{"formula": "AuAg2Sn", "sg": "P4/mmm", "case": "neutral Ag-on-Au antisite, 32-atom cell", "xc": "HSE", "density of states within about 0.4 eV of the Fermi level [states/eV per atom]": 0.255}
{"formula": "ordered Mg₀.₂Cd₀.₈Se", "sg": "I4̄", "case": "(100) facet, 14.4 Å thick layer", "xc": "HSE", "ionization energy [eV]": 6.1}
{"formula": "L10 NiFe", "xc": "SOGGA", "density of states within about 0.4 eV of the Fermi level [states/eV per atom]": 0.815, "spin polarisation near the Fermi level [%]": -38.44, "largest spin moment on one atom [μB]": 2.633, "measured": "NiFe (alloy, Fm-3m): ordered moment 2.6 μB (for Fe, neutron diffuse scattering)"}
{"formula": "Pt-Zn-In compound PtZnIn", "case": "film with its surfaces parallel to the (110) planes, ~11 Å thick", "xc": "MS0", "remark": "doubtful", "density of states within about 0.2 eV of the Fermi level [states/eV per atom]": 0.445}
{"formula": "Ta-Ru-Pt compound Ta₅Ru₆Pt", "sg": "Immm", "case": "(010) facet, 10.2 Å thick layer", "xc": "BEEF-vdW", "work function [eV]": 4.4}
{"formula": "Ca-Pt-Al compound CaPtAl", "sg": "Pnma", "case": "(100) facet, 10.6 Å thick layer", "xc": "r²SCAN", "remark": "doubtful", "density of states within about 0.2 eV of the Fermi level [states/eV per atom]": 0.565}
{"formula": "CaPt2Ga2", "sg": "I4/mmm", "case": "(100) surface, 4.1 Å film", "xc": "optB88-vdW", "work function [eV]": 3.8}
{"formula": "ScCu2Zn10", "sg": "P-1", "case": "neutral Cu vacancy, 26-atom cell", "xc": "r²SCAN", "density of states within about 0.4 eV of the Fermi level [states/eV per atom]": 0.358}
{"formula": "lithium rubidium molybdate (RbLiMoO₄)", "sg": "Cc", "case": "Zn at the Li position, on 1 of 4 sublattice sites", "xc": "GW (G0W0@r²SCAN)", "calculated widest gap near the Fermi level [eV]": 3.970, "calculated gap between filled and empty levels [eV]": 2.207}
{"formula": "ZrPdTe₄ (zirconium palladium telluride)", "sg": "P3̄m1", "case": "neutral Pd vacancy defect, 24 atoms per supercell", "xc": "r²SCAN+rVV10", "mean outward shift of the defect site's first shell of neighbours [Å]": -0.188, "largest shift of a host atom [Å]": 0.371}
{"formula": "Li₈TaO₆ (lithium tantalum oxide)", "sg": "R3̄", "case": "S at the O position, x_S = 16.7%", "xc": "HSE", "density of states within about 0.4 eV of the Fermi level [states/eV per atom]": 0.160}
{"formula": "Pd5AuAg2", "sg": "Pbam", "case": "neutral Au-on-Pd antisite (site 1 of 3), 32-atom cell, from the pure elements", "xc": "r²SCAN", "formation energy [eV]": -0.1}
{"formula": "CsSc₂F₇ (cesium scandium fluoride)", "sg": "Cmmm", "case": "neutral F self-interstitial, 30-atom host supercell, chemical potentials taken from the elemental phases", "xc": "r²SCAN+D3(BJ)", "remark": "doubtful: it includes the strain energy of another functional's geometry", "formation energy [eV]": 0.2}
{"formula": "Al1 Ba2 P1 Si1", "sg": "P2₁/m", "xc": "r²SCAN", "formation energy [eV per atom]": -0.8}
{"formula": "Ge1 Pt2 Si1 Ti2", "sg": "P4mm", "xc": "r²SCAN", "density of states within about 0.4 eV of the Fermi level [states/eV per atom]": 0.462}
{"formula": "Al3 In1 P2 Sb2", "sg": "R3m", "case": "(112̄0) facet, 10.5 Å thick layer", "xc": "PET-MAD-S 1.6 (machine-learned potential)", "surface energy [J/m²]": 0.6}
{"formula": "alpha-trimagnesium dinitride", "xc": "r²SCAN+D3(BJ)", "formation energy [eV per atom]": -1.0, "measured": "formation enthalpy -460.8 kJ/mol, or -0.9552 eV/atom (298 K)"}
{"formula": "Hf2RhAl3", "sg": "R-3m", "case": "Au substituting for Rh, 1 in 4", "xc": "r²SCAN", "lattice constant a [Å]": 5.268, "lattice constant c [Å]": 12.59, "mean distance from the doped site to its 6 nearest neighbours [Å]": 2.644, "change in volume per atom [%]": 0.950}
{"formula": "Ru-Co-Ni-Cu compound RuCo₄NiCu₂", "sg": "Immm", "xc": "SevenNet-l3i5 (machine-learned potential)", "bulk modulus [GPa]": 229}
{"formula": "Nb2AsP", "sg": "Imm2", "xc": "r²SCAN", "calculated band gap [eV]": 0.0}
{"formula": "double perovskite lanthanum zinc titanate", "case": "(010) facet, 8.4 Å thick layer", "xc": "HSE12s", "ionization energy [eV]": 6.9}
{"formula": "MoSi2-type Ti₂Pd", "sg": "I4/mmm", "case": "Ag at the Pd position, on 1 of 9 sublattice sites", "xc": "GGA-PBEsol", "substitution energy [eV]": 1.4}
{"formula": "Ca2SiO4", "sg": "C2/c", "case": "(001) surface, 14.9 Å film", "xc": "HISS", "calculated smallest direct gap [eV]": 6.399}
{"formula": "Ca₂HfThBr₁₂ (calcium hafnium thorium bromide)", "sg": "Pmm2", "case": "neutral Br vacancy defect (site 8 of 8), 32 atoms per supercell", "xc": "HSE03", "calculated widest gap near the Fermi level [eV]": 1.689, "calculated gap between filled and empty levels [eV]": 0.476, "net spin moment of the cell [μB]": 1, "largest spin moment on one atom [μB]": 0.208}